Crystal & Space group & Case & Theory & Remark & Result & measured \\
\hline
magnesium zirconium titanium oxide (Mg$_2$ZrTiO$_6$) & R3, No. 146 & periodic 2/2 multilayer & HSE06 hybrid DFT & - & calculated E$_{gap}$ 5.2 eV & - \\
strontium copper silicide (SrCuSi$_2$) & Cmcm, No. 63 & - & r2SCAN meta-GGA & - & electronic DOS in a window of about ±0.4 eV centered on the Fermi energy 0.320 states/eV per atom & - \\
yttrium tin germanide (Y$_2$SnGe) & C2/m, No. 12 & periodic 4/4 multilayer & HISS & - & calculated E$_{gap}$ 0.0 eV & - \\
titanium indium nitride (Ti$_2$In$_2$N) & R$\bar{3}$m, No. 166 & - & PET-OMat-S (machine-learned potential) & - & formation enthalpy -0.9 eV atom⁻¹ & - \\
L12 PtNi3 & Pm-3m & - & PBEsol+SOC & - & electronic DOS in a window of about ±0.4 eV centered on the Fermi energy 1.552 states/eV per atom; largest atomic spin magnetic moment 0.635 μB; maximum absolute m$_{orb}$ over all atomic sites 0.096 μB & - \\
ReB & I41/amd & - & rSCAN & - & electronic DOS in a window of about ±0.4 eV centered on the Fermi energy 0.438 states/eV per atom & - \\
GeO$_4$Ti & P2$_1$, No. 4 & periodic 4/4 multilayer & DFT (PBEsol) & - & calculated E$_{gap}$ 3.7 eV & - \\
intermetallic Sc$_4$RuAg$_2$Ga & R$\bar{3}$m, No. 166 & - & r2SCAN meta-GGA & - & atomic volume 19 A^3/atom & - \\
AgCo$_2$CuTi$_2$W$_2$ & Pm, No. 6 & periodic 2/2 multilayer & EAM (force field) & doubtful: it relaxed to a cell whose proportions differ from the given one's by over 8% & atomic volume 15 A^3/atom & - \\
Br$_2$H$_2$Se$_2$TiZr & R3m, No. 160 & periodic 1/1 multilayer & r²SCAN+rVV10 & - & direction-averaged hole mass m$_h$ (harmonic mean) 0.910 m₀ & - \\
Ca4Co3Ir3Pb2 & R-3m & 2 + 2 superlattice & DFT (PBEsol) & - & electronic DOS in a window of about ±0.4 eV centered on the Fermi energy 1.003 states/eV per atom; spin polarisation in the vicinity of the Fermi level -30.11 %; largest atomic spin magnetic moment 1.235 μB & - \\
KNbO3 & Amm2 & - & HSE06 hybrid DFT & - & formation enthalpy -2.7 eV atom⁻¹ & formation enthalpy = -1336 kJ/mol (orthorhombic perovskite, powder, 298 K, oxide melt solution calorimetry with thermochemical cycle) \\